Calculated properties

Formula & Symmetry & System & Method & Volume [Å³ per atom] & experimental value \\
\hline
La2AgCuSi2 & P-6m2 & - & MACE-MPA-0 (machine-learned potential) & 22.8 & - \\
SiSn & #187 & +2% isotropic strain within the (0001) plane & PET-OMAD-S (machine-learned potential) & 27.6 & - \\
MgHg$_{2}$Zn$_{3}$S$_{6}$ & #156 & - & optPBE-vdW & 23.1 & - \\
MgZn$_{4}$Se$_{3}$Te$_{2}$ & #160 & -2% isotropic strain within the (0001) plane & DFT (r2SCAN) & 25.2 & - \\
La$_{6}$AsP$_{3}$Se$_{2}$ & #5 & +2.4% isotropic strain within the (100) plane & PET-OMat-S (machine-learned potential) & 28.9 & - \\
HfSeTe & #164 & - & r2SCAN+rVV10 & 27.9 & - \\
Mg$_{2}$HgZn$_{5}$Te$_{8}$ & #156 & - & HISS & 30.5 & - \\
Bi3AsSe6 & R3m & - & r2SCAN+D3(BJ) & 27.4 & - \\
B2 TiAl & Pm-3m & - & AM05 & 15.7 & - \\
Rb$_{3}$NbO$_{4}$ & #139 & - & optB88-vdW & 18.5 & - \\
MgZrTiO$_{5}$ & #36 & - & mBEEF & 12.4 & - \\
LaThN$_{2}$I & #11 & pressure: 3 GPa & hybrid DFT (HSE06) & 24.5 & - \\
Mg$_{2}$STe & #156 & - & DFT-PBEsol & 27.5 & - \\
TiPdAl & #194 & +2% isotropic strain within the (0001) plane & DFT-PBEsol & 15.3 & - \\
PbNbO$_{3}$ & #221 & - & DFT (r2SCAN) & 13.4 & - \\
CuAuAgIn2 & P3m1 & - & MACE-MPA-0 (machine-learned potential) & 20.4 & - \\
Ta3PdZn2 & P4/mmm & - & r2SCAN-L & 16.0 & - \\
o-hafnium oxide & #29 & - & DFT (r2SCAN) & 11.1 & HfO2 (P21/c): volume 11.53 Å³/atom (diffraction) \\
BaAsO3 & Fm-3m & - & r2SCAN+rVV10 & 12.9 & - \\
B$_{2}$Al$_{2}$PAs$_{3}$ & #8 & - & DFT (r2SCAN) & 17.7 & - \\
MgRhCuSn & #216 & - & DFT-PBEsol & 15.5 & - \\
TaAlPt$_{3}$ & #63 & - & DFT (LDA) & 15.2 & - \\
tungsten dinitride & #187 & - & optB86b-vdW & 9.6 & WN2 (R-3m): volume 13.18 Å³/atom (diffraction) \\
cubic ZrPt$_{3}$ & - & - & DFT (r2SCAN) & 16.3 & volume 15.88 Å³/atom (diffraction) \\